Simulation summary

The (100) surface of SrCaSn2O6 [Pmn21] (ending in 2 O over 2 Sn, from the bulk band edges) was studied in HSE06, where its E_vac − E_CBM equals 3.3 eV.
Within r2SCAN, a self-trapped hole (STH) in CaSiB2O6 [#148] is found to have a polaron stabilization energy of 0.94 eV, an energy level above the valence band maximum of 2.37 eV, a lattice deformation energy of 1.43 eV and a migration barrier of 0.04 eV.
V_O in Ta4Ag2O11 [#167] (frac. coords [0.03, 0.28, 0.53], Wyckoff symbol 36f) was studied in r2SCAN with HSE06 band edges (remark: further charges may be stable), where its zero-phonon energy for hole capture at a centre of charge 0 equals 2.58 eV, its Franck–Condon relaxation energy on hole trapping by the 0 charge state equals 0.87 eV, its avg. phonon energy (h⁺ capture at q = 0) equals 46 meV, its classical barrier for nonradiative hole capture in charge state 0 equals 0.84 eV, its luminescence peak if a centre of charge 0 captures a hole radiatively equals 1.71 eV and its free-to-bound emission linewidth at room temperature (hole capture in charge state 0) equals 0.56 eV.
Within r2SCAN, KCu4As2 [R-3m] is found to have a V/N of 18 A^3/atom.
FeReP(001) [#62] (outermost layer Re, subsurface P) was studied in r2SCAN, where its outward relaxation of surface Re atoms relative to the slab center equals -0.21 Å.
Within HSE06, P_S in zirconium trisulphide [#63] (8g (0.2, 0.91, 0.25)) (remark: further charges may be stable) is found to have a transition level ε(+3/+1) measured from the VBM of 0.29 eV, a transition level ε(+3/+1) measured down from the CBM of 1.53 eV, a transition level ε(+1/0) measured from the VBM of 0.80 eV, a transition level ε(+1/0) measured down from the CBM of 1.03 eV, a transition level ε(0/-1) measured from the VBM of 1.18 eV and a transition level ε(0/-1) measured down from the CBM of 0.65 eV.
Within r2SCAN, 57R-carborundum(01-12) [#160] (outermost layer SiC (out of Si3C3), subsurface SiC (out of Si4C4), a half-occupied layer of Si4C4, Si4C4, Si3C3 (out of Si4C4) and Si3C3, from the bulk band edges) is found to have an ionization potential (IP) of 6.1 eV. In experiments on SiC (cubic, F-43m), the ionisation energy is 7 eV (photoemission threshold).
N_O in dilead trioxide [#14] (site multiplicity 4, Wyckoff letter e, coordinates 0.06 0.07 0.36) was studied in r2SCAN with HSE06 band edges (remark: further charges may be stable), where its transition level ε(+1/-1) measured from the VBM equals 0.78 eV and its transition level ε(+1/-1) measured down from the CBM equals 1.21 eV.
H_i in copper(I) dicyanamide [#63] was studied in r2SCAN+rVV10 with HSE06 band edges, where its zero-phonon energy for hole capture at a centre of charge -1 equals 1.86 eV, its Franck–Condon relaxation energy on hole trapping by the -1 charge state equals 0.22 eV, its avg. phonon energy (h⁺ capture at q = -1) equals 108 meV, its classical barrier for nonradiative hole capture in charge state -1 equals 3.06 eV, its luminescence peak if a centre of charge -1 captures a hole radiatively equals 1.64 eV and its free-to-bound emission linewidth at room temperature (hole capture in charge state -1) equals 0.37 eV.
Within HSE06, V_O in terbium(III) phosphate [#141] (remark: further charges may be stable; 4f levels left out) is found to have a transition level ε(+2/0) measured from the VBM of 2.96 eV, a transition level ε(+2/0) measured down from the CBM of 4.92 eV, a transition level ε(0/-1) measured from the VBM of 6.98 eV and a transition level ε(0/-1) measured down from the CBM of 0.90 eV.
A random alloy of Sb2S1.5Se1.5 [Pnma] was studied in HSE06, where its computed energy gap including spin-orbit interaction equals 1.56 eV, its computed min. direct gap equals 1.76 eV and its computed bowing constant of the band gap equals 0.18 eV. Experimentally, Sb2S1.5Se1.5 (alloy, Pnma) has a band gap of 1.33 eV (nanostructure, optical absorption).
Within r2SCAN, a self-trapped hole (STH) in Ag4P2S7 [#15] (remark: no self-trapped carrier was found) is found to have a polaron stabilization energy of 0.00 eV.
Within DD-RSH-CAM, Si_N in orthorhombic magnesium silicon nitride [#33] (Wyckoff position 4a (0.11, 0.16, 0.42)) (remark: further charges may be stable) is found to have a transition level ε(+3/+2) measured from the VBM of 1.33 eV, a transition level ε(+3/+2) measured down from the CBM of 5.12 eV, a transition level ε(+2/+1) measured from the VBM of 1.90 eV, a transition level ε(+2/+1) measured down from the CBM of 4.55 eV, a transition level ε(+1/0) measured from the VBM of 2.42 eV and a transition level ε(+1/0) measured down from the CBM of 4.03 eV.
The (0001) surface of SrMn(CO3)2 [R-3] (ending in half a plane of Mn over CO3, from the bulk band edges) was studied in r2SCAN+U, where its ionization potential (IP) equals 4.7 eV.
Ag3SrBa(001) [#63] (outermost layer Ag3SrBa, subsurface Ag3SrBa) was studied in r2SCAN, where its outward relaxation of surface Ba atoms relative to the slab center equals -0.15 Å and its outward relaxation of surface Sr atoms relative to the slab center equals -0.10 Å.
Within HSE06, Li_Ca in orthorhombic perovskite calcium titanium trioxide (remark: By its imaginary polar vibration the perfect crystal would distort at 0 K, and these numbers are for the undistorted form) is found to have a transition level ε(+2/+1) measured from the VBM of 0.84 eV, a transition level ε(+2/+1) measured down from the CBM of 3.09 eV, a transition level ε(+1/-1) measured from the VBM of 0.95 eV and a transition level ε(+1/-1) measured down from the CBM of 2.98 eV.